DFT results

Within anisotropic Eliashberg theory in PBEsol, RaBaSb (I4/mmm) is found to have a superconducting transition temperature from anisotropic Eliashberg theory of 2.0 K.

Within anisotropic Eliashberg theory in PBEsol, rocksalt tin monophosphide (Fm-3m) is found to have a superconducting transition temperature from anisotropic Eliashberg theory of 1.0 K. In experiments on it, the superconducting temperature is 2.8 K.